Simulation summary

Q: What does GFN1-xTB (tight binding) give for S3SeW2 (space group No. 156)?
A: The atomic volume is 17.4 Å³/atom.

Q: What does LAK give for BiO6Pb2Ta (space group No. 123) (remark: doubtful: it includes the strain energy of another functional's geometry)?
A: The formation enthalpy is -1.74 eV/atom.

Q: What does rVV10 give for NbTe2 (space group R3m) (on the lattice of MoTe2)?
A: The minimum optical phonon frequency ω_min at the Γ point (imaginary modes negative) is 93.71 cm-1.

Task: estimate the GGA-PBEsol result for Ge3Si2Sn7 (space group No. 156) ([1-100] axis strained uniaxially by -1.6%).
Answer: computed energy band gap 0.00 eV

Task: estimate the WC result for Co2Ni9Pt (space group No. 123).
Answer: N(E) within ~0.4 eV of EF 1.441 states/eV per atom, spin polarization ratio near the Fermi energy -64.99 % and maximum atom-resolved spin moment 1.832 Bohr magnetons

Q: What does MACE-MPA-0 (machine-learned potential) give for La3Mg (space group No. 221)?
A: The atomic volume is 34.0 Å³/atom.

Q: What does GGA-PBEsol give for double perovskite AlO6SbSr2 ([110] axis strained uniaxially by +2.25%)?
A: The directionally averaged hole effective mass (harmonic mean) is 0.971 m0.

Q: What does GGA-PBEsol give for lanthanum hexaboride (LaB6) (space group No. 221) (-1% (111) biaxial strain)?
A: The N(E) within ~0.2 eV of EF is 0.130 states/eV per atom, the strain energy Es is 2.249 meV/atom and the avg. in-plane stress (+ = tension) is -3.427 GPa.

Task: estimate the GGA-PBEsol result for Ge3Sn (space group No. 156) (remark: without LO-TO splitting).
Answer: ω_max(Γ) 266 cm-1

Task: estimate the PET-OMat-S (machine-learned potential) result for Co3PtSi8 (space group Pmmm).
Answer: Hill shear modulus 48.59 GPa and VRH Young's modulus 132.4 GPa

Task: estimate the PW91 result for MgZnHf2O6 (space group R3) (remark: doubtful: it includes the strain energy of another functional's geometry).
Answer: formation enthalpy -2.99 eV/atom

Q: What does GGA-PBEsol give for hcp elemental ruthenium (space group No. 194) (applied [0001]–[1-100] shear of +1.12%)?
A: The N(E) within ~0.2 eV of EF is 0.775 states/eV per atom, the average band velocity magnitude at EF is 7.036 10⁵ m/s, the strain energy Es is 1.060 meV/atom and the shear stress is 2.288 GPa.

Q: What does GFN1-xTB (tight binding) give for ZrTi3O8 (space group P2) (+0.8% uniaxial strain along [001])?
A: The atomic volume is 9.8 Å³/atom.

Task: estimate the GGA-PBE result for open-framework elemental silicon (Si24).
Answer: me* 0.30 m0
Experiment gives Si (phase not stated) an electron mass of 0.19 m_e (smallest effective mass).

Q: What does GGA-PBE give for CFe3Ga2 (space group No. 213)?
A: The magnetic moment is 0.71 Bohr magnetons per atom.

Q: What does PBE+D3(BJ) give for ReS3TeZr (space group No. 156)?
A: The N(E) within ~0.2 eV of EF is 0.873 states/eV per atom.

Q: What does GGA-PBEsol give for C2SiW (space group No. 160)?
A: The N(E) within ~0.2 eV of EF is 0.394 states/eV per atom and the average band velocity magnitude at EF is 3.428 10⁵ m/s.

Task: estimate the GGA-PBE result for Fe5Ge2HfSn2 (space group No. 8) (+1% (100) biaxial strain).
Answer: magnetic moment 0.85 Bohr magnetons per atom

Q: What does GGA-PBE give for C8Si7Sn (space group No. 160) (+1% (0001) biaxial strain)?
A: The directionally averaged hole effective mass (harmonic mean) is 0.624 m0, the strain energy Es is 3.466 meV/atom and the avg. in-plane stress (+ = tension) is 4.955 GPa.

Q: What does GGA-PBE give for Mg2Sb (space group No. 225)?
A: The N(E) within ~0.2 eV of EF is 0.679 states/eV per atom and the average band velocity magnitude at EF is 7.467 10⁵ m/s.

Task: estimate the GGA-PBEsol result for indium monoantimonide (InSb) (space group No. 205).
Answer: atomic volume 31.2 Å³/atom
Measurements on InSb (F-43m) find a volume of 34.12 Å³/atom (diffraction).

Task: estimate the LDA+U result for a two-dimensional crystal of MoO6W (remark: doubtful).
Answer: VBM depth below vacuum 8.26 eV

Q: What does MACE-MPA-0+D3(BJ) (machine-learned potential) give for HfPtS4 (space group No. 10) ([001] axis strained uniaxially by -4.5%)?
A: The atomic volume is 19.4 Å³/atom.

Q: What does GGA-PBE give for CoCu8Ni3 (space group No. 221) (-2.4% (110) biaxial strain)?
A: The atomic volume is 13.7 Å³/atom.

Q: What does GFN1-xTB (tight binding) give for bismuth monotelluride (BiTe) (space group No. 166) (remark: doubtful: it relaxed to a cell whose proportions differ from the given one's by over 8%)?
A: The ΔE relative to P-3m1 is 158.4 meV/atom.

Q: What does rev-vdW-DF2 give for layered hexagonal aluminium nitride (-0.75% (10-10) biaxial strain)?
A: The strain energy Es is 1.080 meV/atom and the avg. in-plane stress (+ = tension) is -2.346 GPa.

Q: What does HSE give for a two-dimensional crystal of indium(II) telluride (InTe)?
A: The VBM depth below vacuum is 5.89 eV.

Q: What does HSE give for ReTe4W (space group No. 187) (under 0.5 GPa)?
A: The computed energy band gap is 0.00 eV.

Task: estimate the GGA-PBE result for ilmenite NaSbO3 (space group R-3).
Answer: minimum optical phonon frequency ω_min at the Γ point (imaginary modes negative) 147.1 cm-1, average high-frequency dielectric constant 3.307, zero-frequency electronic refractive index (directional average) 1.818 and signed birefringence (nε − nω) -0.240
When it is measured, the refractive index is 1.75 (powder, commercial grade, about 95% pure) and the size of the birefringence is 0.21 (at 589 nm, optically negative, rotary compensator).

Q: What does GW (G₀W₀@PBE) give for hafnium zirconate (HfZrO4) (space group No. 7)?
A: The computed energy band gap is 5.35 eV.

Task: estimate the MACE-MPA-0 (machine-learned potential) result for FeGeSi (space group No. 69) (+1.5% (001) biaxial strain).
Answer: atomic volume 13.7 Å³/atom

Q: What does r²SCAN give for HfNbO6Pb2 (space group No. 123) (under 5 GPa)?
A: The N(E) within ~0.2 eV of EF is 0.360 states/eV per atom.